compound, symmetry, system, functional, remark, highest-frequency Γ mode without LO–TO splitting [cm^-1], experimental value
Mg4GeBr4, P-43m, -, DFT (LDA), without LO-TO splitting, 274, -
ordered AlP0.6As0.4, R3m, -, GFN1-xTB (tight binding), without LO-TO splitting, 426, -
ScAgO2, P63/mmc, -, DFT-PBEsol, without LO-TO splitting, 671, -
TiRu, P4/nmm, -, DFT-PBEsol, without LO-TO splitting, 310, -
SnHfO4, Cmmm, -, DFT (LDA), without LO-TO splitting, 781, -
ordered W0.5Mo0.5S1.25Se0.75, P3m1, +1.2% biaxial strain in the (0001) plane, PET-MAD-S 1.6+D3(BJ) (machine-learned potential), without LO-TO splitting, 423, -
CuBr, Pa-3, -, GFN1-xTB (tight binding), without LO-TO splitting, 182, "CuBr (F-43m): highest zone-centre phonon = 135 cm⁻¹ (77 K, inelastic neutron scattering)"
rock-salt lead monotelluride, -, "+2.4% biaxial strain in the (111) plane, other dimensions held", DFT (LDA), without LO-TO splitting, 32, "unstrained PbTe (Fm-3m): highest zone-centre phonon = 31.7 cm⁻¹ (a transverse optical mode, at 300 K)"
ordered Cd0.8Zn0.2Se0.4Te0.6, Imm2, -, Stillinger-Weber (force field), without LO-TO splitting, 265, -
rutile titanium(IV) oxide, P42/mnm, +0.75% biaxial strain in the (001) plane, DFT-r2SCAN, without LO-TO splitting, 797, "unstrained TiO2 (rutile, P42/mnm): highest zone-centre phonon = 826 cm⁻¹ (Raman)"
SnPbRb2I6, P4/mmm, -, DFT-PBE, without LO-TO splitting, 110, -
aluminium nitride, -, -0.8% uniaxial strain along [0001], DFT-r2SCAN, without LO-TO splitting, 751, "AlN (F-43m): highest zone-centre phonon = 646 cm⁻¹ (film, infrared spectroscopic ellipsometry)"